Computed values

O1-nickel(IV) oxide was studied in r2SCAN+rVV10, where its volume equals 10 Å³ per atom. HfSn4S8Se2 [C2/m] (-1.5% biaxial strain in the (001) plane) was studied in rev-vdW-DF2, where its volume equals 23 Å³ per atom. chalcopyrite zinc silicon diphosphide [I-42d] ((001)-plane biaxial strain: +1.6%) was studied in r2SCAN meta-GGA, where its volume equals 19 Å³ per atom. delafossite CuLaO2 ((11-20)-plane biaxial strain: -1.5%) was studied in vdW-DF, where its volume equals 19 Å³ per atom. When unstrained CuLaO2 (R-3m) is measured, the volume is 18.10 Å³/atom (diffraction). Within DFT (PBEsol), AuK5As2 [R-3m] is found to have a volume of 31 Å³ per atom. In the lab, AuK5As2 (P63/mmc) shows a volume of 34.15 Å³/atom (diffraction). Within r2SCAN meta-GGA, RhRb3H6 [Fm-3m] (P = 1.5 GPa) is found to have a volume of 16 Å³ per atom. NiV8 [I4/mmm] was studied in DFT (PBEsol), where its volume equals 13 Å³ per atom. GaInNSb [P3m1] was studied in DFT-LDA, where its volume equals 21 Å³ per atom. Within r2SCAN meta-GGA, Ag2ZnSi2 [C2/m] is found to have a volume of 18 Å³ per atom. Within rev-vdW-DF2, PtSnHfSe6 [P3m1] is found to have a volume of 24 Å³ per atom. Within DFT (PBEsol), B2PAs [Cm] is found to have a volume of 13 Å³ per atom. Within DFT (PBEsol), dilithium cyanamide [I4/mmm] is found to have a volume of 12 Å³ per atom. In experiments on it, the volume is 11.78 Å³/atom (diffraction). Within PET-MAD-S 1.6 (machine-learned potential), Ru2MoZr3Si3 [Amm2] (uniaxial strain ∥ [001]: -1.5%) is found to have a volume of 16 Å³ per atom. ZnBe2Mg2Te5 [R3m] was studied in r2SCAN meta-GGA, where its volume equals 23 Å³ per atom. Within BLYP+D3, BaKI2Br [Pmmm] (1.5 GPa, Pmmm initial configuration) is found to have a volume of 46 Å³ per atom. MnRhPdGa [F-43m] was studied in DFT-LDA, where its volume equals 13 Å³ per atom. Within DFT (PBEsol), Fe3Sn2 [R-3m] (at 4.5 GPa) is found to have a volume of 15 Å³ per atom. Within r2SCAN meta-GGA, ordered SnS0.2Se0.6Te0.2 [I4mm] (uniaxial strain ∥ [001]: -2%) is found to have a volume of 28 Å³ per atom. C4H12F4O2Se2Sn2 [P-1] (P = 2 GPa) was studied in rVV10, where its volume equals 11 Å³ per atom. Within PET-OMat-S (machine-learned potential), Al8NiTa2Ti [Fmmm] (Fmmm-ordered, unlike-pair fraction 80%) is found to have a volume of 16 Å³ per atom. Within r2SCAN+D3(BJ), silver(II) hexafluoroantimonate [P-1] ((001)-plane biaxial strain: -1.6%) is found to have a volume of 14 Å³ per atom. Experiment gives unstrained AgSb2F12 (P-1) a volume of 14.65 Å³/atom (diffraction). MoNbSe4 [R3m] (P = 8 GPa) was studied in r2SCAN+D3(BJ), where its volume equals 19 Å³ per atom. Sn2Ru2Sr [I4/mmm] was studied in MS2, where its volume equals 23 Å³ per atom. fcc argon was studied in HSE06+D3, where its volume equals 44 Å³ per atom.